## SnSi2Ge3 [#156], neutral germanium-on-silicon antisite defect (GeSi) (site 2 of 2), supercell size: 24 atoms
DFT-PBEsol results
average DOS within approximately ±0.4 eV of the Fermi level: 0.091 states/eV per atom

## GeSiCSn [#160], neutral tin vacancy defect (VSn), supercell size: 28 atoms
DFT (LDA) results
average DOS within approximately ±0.4 eV of the Fermi level: 0.247 states/eV per atom

## Hf3SnSe2S6, neutral selenium vacancy defect (VSe) in a sheet, 36 atoms per supercell, pure elements as reference
PET-OMat-S (machine-learned potential) results
ΔE_f: 1.1 eV

## Al2AsBi [#156], (11-20) slab, 10.7-Å-thick slab
B3LYP results
valence band maximum below the vacuum level: 5.0 eV

## GaBSb2 [#160], (11-20) slab, 8.0-Å-thick slab
PBEsol+D3(BJ) results
remark: doubtful: it includes the strain energy of another functional's geometry
E_surf: 0.8 J/m2

## RbK5F6 [#12]
PET-MAD-S 1.6+D3(BJ) (machine-learned potential) results
Hill-averaged shear modulus G_H: 20.31 GPa
Young's modulus (Voigt–Reuss–Hill average): 51.38 GPa
max. Γ phonon freq. (computed cell): 272.8 1/cm
ΔE_mix vs. Fm-3m KF and Fm-3m RbF: 3.781 meV/atom
Hill-averaged Poisson ratio: 0.265
speed of sound (longitudinal, polycrystalline): 4.705 km s⁻¹

## Be3B2O6 [#136]
DFT-PBEsol results
volumetric mass density: 3.160 g/cm^3
average nearest-neighbor distance: 1.541 Å
cell length a: 4.337 Å
lattice parameter c: 8.082 Å
mean Be–neighbor distance (6 nearest neighbors): 1.960 Å

## HfSiTe, iodine incorporated on the tellurium sublattice (ITe) in a sheet, biaxial ε_∥ = +0.5%, doping level 1 in 8
WC results
remark: doubtful: it includes the strain energy of another functional's geometry
substitution energy: 0.0 eV

## Hf2ZrTiN4Br4 [#42]
MACE-MPA-0+D3(BJ) (machine-learned potential) results
volume per atom: 20 Å³/atom

## PtSeTe [#156], (11-20) slab, 5.9-Å-thick slab
DFT-PBEsol results
E_vac − E_F: 5.1 eV

## MgZn5O6 [P31m], (10-10) surface, 4.9 Å film
DFT-PBEsol results
average nearest-neighbor distance: 1.892 Å
film thickness t from the outermost nuclear positions: 3.270 Å
shortest interatomic distance d_min: 1.857 Å

## MnP-type CrP [Pnma], (001) surface, 8.9 Å film
DFT-PBE results
remark: doubtful
E_vac − E_F: 4.9 eV

## Ag2Na2Cl3Br [#25], neutral sodium-on-silver antisite defect (NaAg) (next to 6 Cl), +2.4% biaxial epitaxial strain on (001) (ordered-phase indexing), 32-atom simulation cell, elemental phases as reference
DFT-PBE results
ΔE_f: -2.8 eV

## Mg5HgSTe3Se2 [#8]
MACE-MPA-0 (machine-learned potential) results
Hill-averaged shear modulus G_H: 14.69 GPa
Young's modulus (Voigt–Reuss–Hill average): 39.15 GPa
max. Γ phonon freq. (computed cell): 301.8 1/cm
ΔE_mix vs. Cm Mg5HgSTe5 and Cm Mg5HgSSe5: 10.40 meV/atom

## Cs2O [#166], (11-20) slab, 4.3-Å-thick slab
DFT-PBE results
E_surf: 0.1 J/m2

## AlNbO4 [#30], (010) slab, 4.6-Å-thick slab
DFT-PBEsol results
E_surf: 1.2 J/m2

## WSeS [#12]
MACE-MPA-0+D3(BJ) (machine-learned potential) results
enthalpy of formation: -0.8 eV per atom

## TaMoS4 [Pmmn], Se substituting for S (next to 1 Mo and 2 Ta), 1 in 16
r2SCAN+D3(BJ) results
cell length a: 3.264 Å
lattice parameter b: 12.24 Å
lattice parameter c: 5.658 Å
mean dopant–neighbour distance over the 3 closest atoms: 2.565 Å
ΔV/V (per-atom volumes): 1.001 %

## Nb2WCN2 [#156], (11-20) slab, 7.4-Å-thick slab
DFT-r2SCAN results
average DOS within approximately ±0.2 eV of the Fermi level: 0.500 states/eV per atom

## TiTaSi2 [#166], (11-20) slab, 3.6-Å-thick slab
PET-OMat-S (machine-learned potential) results
E_surf: 1.7 J/m2

## alpha-PtO2 [#164], bromine incorporated on the oxygen sublattice (BrO), 1-in-18 replacement
PBE+D3(BJ) results
remark: doubtful
lattice parameter c: 4.564 Å

## Al2Cu [P-3m1], Zn substituting for Al, 1 in 18
DFT-PBE results
average DOS within approximately ±0.4 eV of the Fermi level: 0.274 states/eV per atom

## Pb2SSe [P4/mmm], As substituting for S, 25% As
BLYP results
calculated maximum gap around the Fermi energy: 0.307 eV
calculated occupied-unoccupied gap: 0.000 eV
measured: undoped PbS0.5Se0.5 (alloy, Fm-3m): band gap = 0.33 eV (300 K)

## HfSiO [#129], (100) slab, 6.5-Å-thick slab
DFT-PBE results
E_vac − E_F: 4.3 eV

## SnGe5 [#156], neutral germanium vacancy defect (VGe) (site 5 of 5), 24-atom cell, Ge-rich growth conditions
LAK results
remark: doubtful: it includes the strain energy of another functional's geometry
ΔE_f: 1.3 eV

## Ge3C [#160]
DFT-PBE results
volume per atom: 18 Å³/atom

## YGa3N4 [#156], germanium incorporated on the nitrogen sublattice (GeN) (site 1 of 4), with 25% germanium
DFT-PBEsol results
calculated occupied-unoccupied gap: 0.000 eV

## BaPSe3 [#14], (010) slab, 4.1-Å-thick slab
DFT-PBE results
E_vac − E_F: 4.3 eV

## LaTe3, bromine incorporated on the tellurium sublattice (BrTe) (4-fold site) in a sheet, 1-in-24 replacement
DFT-PBEsol results
cell length a: 4.058 Å
lattice parameter b: 6.267 Å
z_max − z_min of the atomic positions: 7.596 Å
mean dopant–neighbour distance over the 4 closest atoms: 3.131 Å
ΔA_atom/A_atom: 0.723 %

## θ-Al2O3 [C2/m], (001) surface, 5.5 Å film
r2SCAN+D4 results
remark: doubtful: it includes the strain energy of another functional's geometry
E_surf: 1.3 J/m2
measured: Al2O3 (phase not stated): mean surface energy = 0.905 J/m² (face)

## GeSi4 [#8], neutral silicon interstitial (Si(i)), 30-atom cell, Si-rich growth conditions
PET-MAD-S 1.6 (machine-learned potential) results
ΔE_f: 4.0 eV

## Ni2B [I4/mcm], (101) surface, 4.8 Å film
vdW-DF2 results
E_vac − E_F: 4.9 eV